- Tl2BiSbTe4 (C2/m), +1.5% uniaxial strain along [100], other dimensions held: PBE mean distance to the closest neighbouring atom 3.208 Å, minimum first-shell distance around Sb 3.115 Å, maximum first-shell Sb–neighbour separation r_max 3.122 Å
- CuTe₂I (P2₁/c), +4.5% shear strain between [001] and [010]: r²SCAN (remark: doubtful) electron effective mass m* 0.76 mₑ
- wurtzite cadmium oxide: PBEsol (remark: without LO-TO splitting) top zone-centre optical mode 432 cm^-1 [expt.: CdO (rocksalt, Fm-3m): highest zone-centre phonon 262 cm⁻¹ (infrared measurements)]
- In₃AlN₂P₂ (P3m1), on the lattice of Ga3AlN2P2: PBEsol mean distance to the closest neighbouring atom 2.080 Å, mean first-shell distance ⟨R⟩ for the In site 2.188 Å
- alpha-titanium (P6₃/mmc), +1.5% uniaxial strain along [1-100]: revPBE cell volume per atom 17.8 A^3/atom [expt.: unstrained Ti (P63/mmc): volume 17.64 Å³/atom (diffraction)]
- kappa-AlCo₃C (Pm3̄m): PET-OMat-S (machine-learned potential) cell volume per atom 10.3 A^3/atom
- aluminum nitride (P6₃/mmc): SevenNet-l3i5 (machine-learned potential) (remark: doubtful: it includes the strain energy of another functional's geometry) formation energy per atom -0.91 eV/atom [expt.: AlN (P63mc): formation enthalpy -76.47 kcal/mol (single crystal, 298.15 K, direct nitridation calorimetry)]
- In₂PSb (P3m1), at 4 GPa: SevenNet-0 (machine-learned potential) cell volume per atom 28.9 A^3/atom
- GeSSe (Pc): TPSS (remark: doubtful: it includes the strain energy of another functional's geometry) energy relative to the I212121 ordering 0.025 meV/atom
- BaCr₂Ga₂O₇ (C2/c): PBE+U formation energy per atom -2.32 eV/atom
- Ni2InSb (Pmn21), -4.5% uniaxial strain along [001]: PBEsol lattice parameter along the a axis 3.926 Å, cell length b 6.182 Å, cell length c 5.232 Å, crystallographic density D_x 9.258 g/cm3, mean distance to the closest neighbouring atom 2.571 Å, minimum first-shell distance around Sb 2.539 Å
- MoCrAl (I4mm): PET-OMat-S (machine-learned potential) formation energy per atom -0.11 eV/atom
- GeZrO₄ (P4̄m2): PBEsol cell volume per atom 10.5 A^3/atom [expt.: GeZrO4 (I41/a): volume 10.41 Å³/atom (diffraction)]
- W3Pt2Si4 (C2/m): TPSS density of states within about 0.2 eV of the Fermi energy 0.493 states/eV per atom
- Sc₂GaAlO₆ (Cm): MS2 (remark: doubtful: it includes the strain energy of another functional's geometry) formation energy per atom -2.95 eV/atom
- tin (P4/nmm), -2% uniaxial strain along [001]: PBEsol crystallographic density D_x 7.041 g/cm3, mean distance to the closest neighbouring atom 3.034 Å, minimum first-shell distance around Sn 3.034 Å, maximum first-shell Sn–neighbour separation r_max 3.041 Å, mean ε_trans 8.066 % [expt.: unstrained Sn (β, white, I41/amd): density 7298 kg/m³ (298 K)]
- Cd4ZnO5 (R-3m): SevenNet-l3i5 (machine-learned potential) c44 42.81 GPa, Poisson's ratio (Hill) 0.371, polycrystalline longitudinal elastic wave velocity v_l 4.913 km s⁻¹, transverse acoustic velocity v_T in polycrystalline form 2.224 km s⁻¹, Debye temperature from elastic wave velocities 317.9 K
- WNb3 (P4/mmm), on the lattice of WMo3: PBE density of states within about 0.2 eV of the Fermi energy 0.972 states/eV per atom, average Fermi velocity 6.088 10⁵ m/s, shear modulus (VRH average) 61.22 GPa, isotropic Young's modulus in the Voigt–Reuss–Hill (VRH) scheme 171.6 GPa, c11 367.3 GPa, c12 272.8 GPa
- HfZrO4 (Cmmm), +3% uniaxial strain along [001]: PBE maximum first-shell Zr–neighbour separation r_max 2.135 Å, mean ε_trans -0.972 %
- corundum-type titanium(III) oxide (R3̄c): r²SCAN cell volume per atom 10.4 A^3/atom [expt.: volume 10.44 Å³/atom (diffraction)]
- Sn₂Re₂S₇Se (P3m1): PBE+D3(BJ) crystallographic density D_x 6.336 g/cm3, mean distance to the closest neighbouring atom 2.508 Å, lattice parameter along the a axis 3.427 Å, cell length c 23.54 Å, Re-site bond length averaged over the 6 nearest neighbours 2.425 Å
- LaScO3 (C2/m), at 12 GPa: PBE lattice parameter along the a axis 12.82 Å, cell length b 3.695 Å, cell length c 6.237 Å, crystallographic density D_x 5.848 g/cm3, mean distance to the closest neighbouring atom 2.141 Å [expt.: LaScO3 (perovskite, Pnma) at ambient pressure: density 5.786 g/cm³ (from unit-cell volume)]
- zinc-blende ZnS (F4̄3m), +2% biaxial strain in the (111) plane, other dimensions held: PBE wavenumber of the lowest-lying optical phonon at the Brillouin zone centre (negative if imaginary) 237.7 cm^-1, orientationally averaged electronic relative permittivity ε_r,∞ 5.973, orientationally averaged refractive index in the long-wavelength limit 2.444 [expt.: unstrained ZnS (zincblende, F-43m): electronic permittivity 5.14; unstrained ZnS (β, F-43m): refractive index 2.4]
- KBa2PCl2 (P-6m2): PBE cell volume per atom 35.3 A^3/atom
- Ca₂In₂O₅ (Ima2): PBE formation energy per atom -2.13 eV/atom
- TaMo₃S₈ (Imm2), +3% biaxial strain in the (010) plane: r2SCAN+D3(BJ) lattice parameter along the a axis 3.310 Å, cell length b 24.18 Å, cell length c 5.737 Å, crystallographic density D_x 5.247 g/cm3, mean distance to the closest neighbouring atom 2.435 Å, minimum first-shell distance around Mo 2.430 Å
- TaNbCo6 (P4/mmm), +4.5% uniaxial strain along [001]: SevenNet-0 (machine-learned potential) E_strained − E_unstrained 9.029 meV/atom, tension-positive uniaxial stress 5.538 GPa
- MoSi2-type AlAu2 (I4/mmm): revPBE wavenumber of the lowest-lying optical phonon at the Brillouin zone centre (negative if imaginary) 89.75 cm^-1
- MnGa2O4 (Fd-3m): r²SCAN maximum site-projected spin moment 4.363 μ_B [expt.: ordered moment 3.6 μB (spinel, for Mn, Mn2+ on tetrahedral A sites, neutron diffraction)]
- Ir3Al (Pm-3m): MACE-MPA-0 (machine-learned potential) (remark: without LO-TO splitting) top zone-centre optical mode 206 cm^-1
- AlB2-type titanium diboride: PBE wavenumber of the lowest-lying optical phonon at the Brillouin zone centre (negative if imaginary) 510.2 cm^-1
- ZrTi3O8 (P2/m), -1% biaxial strain in the (010) plane: SevenNet-l3i5+D3(BJ) (machine-learned potential) E_strained − E_unstrained 2.319 meV/atom, average in-plane stress (tensile positive) -3.359 GPa